formula	symmetry	method	remark	result	lab value
ZnSr2As2	#59	r²SCAN	-	formation energy from the elements -1.15 eV/atom	-
K3(B12H12)Cl	R-3m	r²SCAN	-	density 1.58 g/cm³; energy relative to competing phases 7 meV/atom; cohesive energy per atom 4.32 eV/atom	-
RhFe2B	#63	r²SCAN	the magnetic order is undecided	maximum local moment m_max 3.05 μ_B; Js 0.00 T; absolute DOS spin polarization at EF 0.0 %; FM stabilisation energy against the most favourable competing order -1 meV per magnetic atom	-
FeOCl-type TiNBr	-	rev-vdW-DF2	-	magnetic moment 0.00 μB per atom	-
3R-CuYO2	-	r²SCAN	-	ion-clamped dielectric constant (r²SCAN) 4.63	-
Hf2Te	#12	r²SCAN+rVV10	-	volume 23.8 Å³ per atom	-
PbNi2Lu	#225	r²SCAN	-	density 12.41 g/cm³; energy relative to competing phases 116 meV/atom; cohesive energy per atom 4.34 eV/atom; DOS(EF) 0.57 per eV per atom	-
Li2SO4·H2O	#4	r²SCAN+rVV10	-	volume 9.9 Å³ per atom	volume = 10.33 Å³/atom (diffraction)
Sr2AsI	R-3m	G₀W₀@r²SCAN	-	lowest direct Eg^QP (G0W0 from r2SCAN) 2.89 eV; offset of the smallest direct gap above the band gap in G0W0 starting from r2SCAN 0.11 eV	-
tetragonal AgI	-	r²SCAN+D4	-	magnetic moment 0.00 μB per atom	-
ScAgSe2	#166	r²SCAN	-	magnetic moment 0.00 μB per atom	-
TiOF2	#127	r²SCAN+rVV10	-	density 3.19 g/cm³; energy relative to competing phases 104 meV/atom; cohesive energy per atom 5.87 eV/atom	TiOF2 (cubic, Pm-3m): density = 3.09 g/cm³ (X-ray diffraction)
WCa2PN5	#9	r²SCAN	-	volume 16.2 Å³ per atom	-
Ca8Mg8Ti3Si5O32	Pm	r²SCANh	-	volume 12.4 Å³ per atom	-
Be2Sc	#191	r²SCAN	-	theoretical bandgap energy 0.00 eV	-
Cs2NaIrF6	P-3m1	r²SCAN	-	ion-clamped dielectric constant (r²SCAN) 2.32	-
Al2B2P2O11	#5	r²SCAN	-	theoretical bandgap energy 6.09 eV	-
InAu2Gd2La	#164	r²SCAN	-	density 10.27 g/cm³; energy relative to competing phases 52 meV/atom; cohesive energy per atom 4.29 eV/atom; DOS(EF) 0.46 per eV per atom	-
BaCdBiSb	I4/mmm	r²SCAN	-	K0 36 GPa	-
Rb2NaIrO6	Fm-3m	r²SCAN	-	magnetic moment 0.00 μB per atom	-
Th2SbN2	#139	r²SCAN	-	formation energy from the elements -1.75 eV/atom	-
NiMg3O4	#13	r²SCAN+U	-	maximum local moment m_max 1.69 μ_B; Js 0.00 T; FM stabilisation energy against the most favourable competing order -1 meV per magnetic atom	-
RaLiSeF	#166	r²SCAN+rVV10	-	volume 24.6 Å³ per atom	-
spinel Ni3O4	-	GGA-PBE	-	theoretical bandgap energy 0.00 eV	-